crystal & symmetry & case & measured & method & remark & result \\
\hline
Ag4PdCuSn2 & Pm & - & - & PBEsol & - & shortest Sn nearest-neighbour distance 2.807 Å; distance from tin to the furthest atom in its first coordination sphere 3.014 Å \\
PtPdNi2Si4 & Pm & +2% biaxial strain in the (010) plane, other dimensions held & - & SevenNet-0 (machine-learned potential) & - & energy relative to the unstrained structure 11.27 meV per atom; half-trace of the in-plane stress tensor (compression negative) 6.335 GPa \\
GaAl3O6 & R3 & - & - & PET-OMAD-S (machine-learned potential) & - & V/N 8.8 Å³/atom \\
Hf2ZrSnO8 & Cmmm & at 6 GPa & - & PBE & - & V/N 12.4 Å³/atom \\
SSn$_{3}$Te$_{7}$W & Pm, #6 & at the lattice parameters of WMo$_{3}$STe$_{7}$ & - & r2SCAN & - & N(E) within ~0.4 eV of E$_{F}$ 0.455 states/eV per atom \\
θ-CuGa2 & P4/mmm & -0.75% biaxial strain in the (001) plane & - & vdW-DF-cx & - & N(E) within ~0.2 eV of E$_{F}$ 0.263 states/eV per atom; mean Fermi speed 10.97 10⁵ m/s; energy relative to the unstrained structure 0.939 meV per atom; half-trace of the in-plane stress tensor (compression negative) -1.436 GPa \\
Eu$_{2}$STe & R-3m, #166 & - & - & PBEsol & - & magnetization M 3.48 μ_B/atom \\
Hf3C2N & C2/m & +0.75% biaxial strain in the (010) plane & - & vdW-DF-C09 & - & N(E) within ~0.4 eV of E$_{F}$ 0.196 states/eV per atom \\
B1 ClRb & - & at 3 GPa & ClRb (Fm-3m) at ambient pressure: melting point 995 K & r2SCAN & - & melting temperature 1118 K \\
Li$_{8}$O$_{6}$Pb & R-3, #148 & sheared by +6.75% between the [1-100] and [0001] axes & - & GLLB-SC & doubtful & directional harmonic mean hole mass ⟨1/m$_{h}$*⟩⁻¹ 2.523 m0 \\
BrGaS & Pmmn, #59 & under uniaxial strain of -1.2% in the [010] direction & - & PBE+D3(BJ) & without LO-TO splitting & highest Γ-point phonon frequency 350 cm-1 \\
CHf & P6$_{3}$mc, #186 & ε$_{biax}$ = -1.5% in the (0001) plane, all other strains zero & - & PBE0@PBE & - & calculated direct gap E$_{g}$,dir 2.167 eV \\
LuO$_{8}$ScTa$_{2}$ & P2, #3 & under uniaxial strain of -1.5% in the [001] direction & - & PBE & - & V/N 12.3 Å³/atom \\
AlMo$_{6}$Pt & Pm-3, #200 & -1.6% isotropic strain within the (110) plane & - & PBEsol & - & V/N 14.8 Å³/atom \\
Bi2FeAlO6 & R3 & +1.5% biaxial strain in the (0001) plane & - & LDA & doubtful & average electron effective mass 3.90 m0 \\
Mn2InCrO5 & P63/mmc & - & - & PBE+U & - & formation enthalpy -1.99 eV/atom \\
LaLuO3 & P3m1 & - & LaLuO3 (perovskite, Pnma): optical gap 5.6 eV & GW (G0W0@PBE) & doubtful: the result may have an error that comes from the set-up or the analysis & calculated band gap E$_{g}$ 5.34 eV \\
fergusonite LuO$_{4}$Ta & C2/c, #15 & -1.5% isotropic strain within the (010) plane & - & CHGNet 0.3.0 (machine-learned potential) & - & energy relative to the unstrained structure 5.611 meV per atom; half-trace of the in-plane stress tensor (compression negative) -5.121 GPa \\
CaPSY & P4/mmm, #123 & at the lattice parameters of CaYAsS & - & PBEsol & - & shear modulus (VRH average) 48.42 GPa; Young's modulus (Voigt–Reuss–Hill average) 115.9 GPa; C11 124.0 GPa; C12 46.13 GPa; C13 22.23 GPa; C33 144.0 GPa \\
BaO$_{6}$SSi & F-43m, #216 & - & - & PBEsol & - & formation enthalpy -1.39 eV/atom \\
Cr$_{2}$InO$_{8}$Sb & C2/c, #15 & - & - & r2SCAN & - & magnetization M 0.33 μ_B/atom \\
Br$_{6}$Cs$_{2}$Sn & Fm-3m, #225 & at the lattice parameters of Cs$_{2}$SnI$_{6}$ & - & PBE & - & shear modulus (VRH average) 1.36 GPa; Young's modulus (Voigt–Reuss–Hill average) 3.52 GPa; C11 5.77 GPa; C12 1.34 GPa; C44 0.98 GPa \\
InN$_{5}$Sc$_{4}$ & R-3m, #166 & +0.75% isotropic strain within the (10-10) plane & - & PBE & - & (10-10) out-of-plane strain -0.374 % \\
Ge$_{2}$SbScTe$_{2}$ & P4mm, #99 & -1% isotropic strain within the (001) plane & - & PBEsol & - & calculated band gap E$_{g}$ 0.00 eV \\
GeO$_{4}$Zr & Cmmm, #65 & - & GeO4Zr (I41/a): volume 10.41 Å³/atom (diffraction) & PET-MAD-S 1.6 (machine-learned potential) & - & V/N 11.1 Å³/atom \\
La2HgPbSi2 & Imm2 & - & - & MACE-MPA-0 (machine-learned potential) & doubtful: it relaxed to a cell whose proportions differ from the given one's by over 8% & V/N 26.5 Å³/atom \\
IrOTe & P3m1, #156 & - & - & PBE & - & lowest zone-center optical phonon frequency (negative if imaginary) 153.3 cm-1 \\
Cd$_{2}$SeTe$_{2}$Zn & P3m1, #156 & +1.5% isotropic strain within the (0001) plane & - & HSE06@PBE & - & calculated direct gap E$_{g}$,dir 1.166 eV \\
rock-salt SZn & - & - & SZn (10-layer polytype, P63mc): volume 19.76 Å³/atom (diffraction) & PET-MAD-S 1.6 (machine-learned potential) & - & V/N 16.2 Å³/atom \\
HfO$_{4}$Si & Cmmm, #65 & - & HfO4Si (amorphous): band gap 6.0 eV & rSCAN & - & calculated band gap E$_{g}$ 2.49 eV \\
Co$_{3}$LiMg$_{2}$O$_{8}$ & R3m, #160 & - & - & SevenNet-0 (machine-learned potential) & - & shear modulus (VRH average) 36.84 GPa; Young's modulus (Voigt–Reuss–Hill average) 97.53 GPa; C11 154.0 GPa; C12 74.91 GPa; C13 53.47 GPa; C33 158.8 GPa \\
HfSSe & C2/m, #12 & sheared by +2.4% between the [010] and [100] axes & - & PET-OMat-S+D3(BJ) (machine-learned potential) & - & energy relative to the unstrained structure 0.782 meV per atom; shearing stress (τ) 0.442 GPa \\